compound, space group, case, functional, remark, highest Γ-point phonon frequency [1/cm], measured
ZrTiVS6, P3m1, -, r2SCAN+D3(BJ), without LO-TO splitting, 391, -
SnGeO4, Pmmm, +3% uniaxial strain along [100], DFT (PBEsol), without LO-TO splitting, 826, -
Ga5PAs4, I-4, -, MACE-MPA-0 (machine-learned potential), without LO-TO splitting, 335, -
ZrCdGa2, P4/mmm, external pressure of 1.5 GPa, SG4, without LO-TO splitting, 224, -
Hg2Br3I, Cm, -, SevenNet-l3i5+D3(BJ) (machine-learned potential), without LO-TO splitting, 217, -
Sn4SSeTe2, R3m, "biaxial ε_∥ = +3.6%, (11-20) plane", r2SCAN meta-GGA, "doubtful: the cells may differ in a second way, such as a distortion that only some of them made, so their differences needn't come from the stated change; without LO-TO splitting", 201, -
Hg2GeSnBi4, I-4, -, DFT (PBEsol), without LO-TO splitting, 175, -
CsBrF6, R-3m, "biaxial ε_∥ = +1.5%, (11-20) plane", PET-OMat-S+D3(BJ) (machine-learned potential), without LO-TO splitting, 535, "unstrained CsBrF6 (R-3): highest zone-centre phonon = 562 cm⁻¹ (powder, Raman)"
Zn5Se4Te, I-4m2, -1% biaxial strain in the (100) plane, PET-OMAD-S+D3(BJ) (machine-learned potential), without LO-TO splitting, 243, -
NbPtCu4, F-43m, "ε_biax = +1.6% in the (110) plane, all other strains zero", r2SCAN meta-GGA, without LO-TO splitting, 358, -
MgVO3, Cmcm, "biaxial ε_∥ = -0.8%, (100) plane", HISS, without LO-TO splitting, 1059, -
YVS4, P-1, -, HSE06+D3, without LO-TO splitting, 550, -
HfZrMo2Ge2, I4mm, -, DFT (PBEsol), without LO-TO splitting, 262, -
rock-salt ZrN, -, "biaxial ε_∥ = -0.8%, (111) plane", r2SCAN meta-GGA, without LO-TO splitting, 497, -
Cd2HgZnSe4, P3m1, -, DFT (PBEsol), without LO-TO splitting, 218, -
NaAlSiSe4, I-4, -, HSE06 hybrid DFT, without LO-TO splitting, 428, -
Mg2CdZn3Te6, P3m1, -, MACE-MPA-0+D3(BJ) (machine-learned potential), without LO-TO splitting, 272, -
MgCd2WO6, R3, -, r2SCAN meta-GGA, without LO-TO splitting, 818, -
Au2BrI, P-42_1m, -1% [110] uniaxial strain, HSE06+D3(BJ), without LO-TO splitting, 239, -
Fr2ZnF5, P4/mmm, +1% [110] uniaxial strain, r2SCAN meta-GGA, without LO-TO splitting, 471, -
Zr3Au2In, P4/mmm, -, PET-OMat-S (machine-learned potential), without LO-TO splitting, 181, -
GaAg3, Pm-3m, -, r2SCAN meta-GGA, without LO-TO splitting, 160, -
L12 Fe3Pt, -, "biaxial ε_∥ = -1.5%, (111) plane", HSE06 hybrid DFT, "doubtful: the cells may be in different spin or electronic states, so their differences needn't come from the stated change; without LO-TO splitting", 249, -
Na2Hf2O5, C2/m, -, r2SCAN meta-GGA, without LO-TO splitting, 815, -
CsClF6, R-3, -, HSE06 hybrid DFT, without LO-TO splitting, 595, -
AgCl3, R-3m, -, DFT-LDA, doubtful: it relaxed to a cell whose proportions differ from the given one's by over 8%; without LO-TO splitting, 289, -
MgSn5, P-62m, +0.75% [0001] uniaxial strain, r2SCAN meta-GGA, without LO-TO splitting, 146, -
CNH6F, R3m, -, PET-OMAD-S+D3(BJ) (machine-learned potential), without LO-TO splitting, 3035, -
Ca3Mg3Zn2, P-62m, -, DFT (PBEsol), without LO-TO splitting, 209, -
In2GaAlP4, P3m1, external pressure of 2 GPa, HSE06 hybrid DFT, without LO-TO splitting, 455, -
TiRh2Al3, P4/mmm, -, HSE06 hybrid DFT, without LO-TO splitting, 400, -
HfZrSn2S8, C2/m, -, DFT (PBEsol), without LO-TO splitting, 324, -